Computed values

C₄Ti₃W in I4/mmm, tetragonal, (100) surface, 10.7 Å thick
functional: HSE06 hybrid DFT
work function: 3.79 eV

FeNTi₃ in Cmcm, orthorhombic
functional: PET-OMat-S (machine-learned potential)
remark: without LO-TO splitting
top zone-centre optical mode: 522 cm^-1

Co₂Ni in I4₁/amd, tetragonal
functional: GGA-PBEsol
E_f: 0.00 eV per atom

CdCsKPb in Ama2, orthorhombic
functional: HSE06 hybrid DFT
calculated width of the largest electronic gap close to EF: 0.459 eV
calculated energy gap between occupied and unoccupied states: 0.459 eV

Pt₅Sn in Cmmm, orthorhombic
functional: PET-OMAD-S (machine-learned potential)
remark: without LO-TO splitting
top zone-centre optical mode: 180 cm^-1

Mg4CdHgSe6 in P1
functional: HSE06 hybrid DFT
calculated VBM–CBM gap: 2.48 eV

CoPtRuV in Pmmm, orthorhombic
functional: GGA-PBEsol
density of electronic states g(E) within roughly 0.4 eV on either side of the Fermi level: 0.833 states/eV per atom

Ba₃Sn₂SrTe₆ in P1, triclinic
functional: PET-MAD-S 1.6 (machine-learned potential)
shear modulus (VRH average): 15.89 GPa
E_VRH: 38.61 GPa
highest Γ-point phonon frequency of the simulation cell: 124.7 cm^-1
ν_VRH: 0.215
polycrystalline longitudinal elastic wave velocity vl: 2.892 km s⁻¹
vt (polycrystal): 1.743 km s⁻¹

Ca₂Pt₃RuSi₄ in P4̄m2, tetragonal, neutral Ca-on-Si antisite defect (site 2 of 3), 40 atoms per supercell, pure elements as reference
functional: rMS-RPBEl
remark: doubtful: it includes the strain energy of another functional's geometry
E_f: 1.42 eV

LaRuCoB2 in I-4m2
functional: MACE-MPA-0 (machine-learned potential)
c44: 30.48 GPa
ν_VRH: 0.281
polycrystalline longitudinal elastic wave velocity vl: 4.728 km s⁻¹
vt (polycrystal): 2.607 km s⁻¹
ΘD (elastic): 354.6 K

Hg8SeTe7 in P-42m
functional: GGA-PBEsol
bulk modulus B: 43 GPa

AgO₈Pd₆Y in Pm3̄, cubic, neutral O interstitial, 32 atoms per supercell, pure elements as reference
functional: r2SCAN meta-GGA
E_f: 2.64 eV

In2AlP3 in Cmc21, (110) surface, 4.0 Å film
functional: HSE06 hybrid DFT
calculated smallest direct gap: 3.079 eV

CaMg2CdTe4 in I4/mmm
functional: r2SCANh
atomic volume: 28.5 A^3/atom

CsF₂Tl in C2/m, monoclinic, (001) surface, 10.8 Å thick
functional: r2SCAN meta-GGA
electron affinity χ: 1.52 eV

BaLaAlS4 in P21/m, Si substituting for Al, 1 in 4
functional: HSE06 hybrid DFT
calculated width of the largest electronic gap close to EF: 2.551 eV
calculated energy gap between occupied and unoccupied states: 0.000 eV

Fe, slab model of the (0001) surface, thickness of about 8 Å, with substitution of the outermost Fe by Ag
functional: r2SCAN meta-GGA
density of electronic states g(E) within roughly 0.2 eV on either side of the Fermi level: 0.533 states/eV per atom
spin polarization near EF: -53.21 %
largest on-site spin moment: 2.672 Bohr magnetons

In5P2As3 in C2
functional: HISS
calculated VBM–CBM gap: 1.08 eV
lab value: In5P2As3 (alloy, F-43m): band gap 0.79 eV (film, 77 K, photoluminescence)

Al₄CeNi in Cmcm, orthorhombic
functional: GGA-PBEsol
remark: doubtful: the average over energy may be far from the value at the Fermi level itself, and can even change the other way
density of electronic states g(E) within roughly 0.4 eV on either side of the Fermi level: 1.578 states/eV per atom

Al₃CoRu₂ in P4/nmm, tetragonal, neutral Ru-on-Al antisite defect (8-fold site), 24-atom supercell
functional: GAM
remark: doubtful
net spin magnetization integrated over the cell: 2.317 Bohr magnetons

low-temperature orthorhombic NaCN in Pmmn, (001) surface, 19.4 Å film
functional: HISS
remark: doubtful: it includes the strain energy of another functional's geometry
surface energy γ: 0.45 J m-2

In₄IrRh₂, slab model of the (101̄1) surface, ≈8-Å-thick layer with the outermost In substituted by Pb, indices in the ordered crystal's lattice basis
functional: r2SCAN meta-GGA
density of electronic states g(E) within roughly 0.2 eV on either side of the Fermi level: 0.575 states/eV per atom

Ba2SnBi2 in Immm, (001) surface, 5.1 Å film
functional: HISS
calculated VBM–CBM gap: 0.00 eV

Au₂Cu₂Ni₅ in Immm, orthorhombic
functional: BEEF-vdW
remark: doubtful: it includes the strain energy of another functional's geometry
E_f: 0.11 eV per atom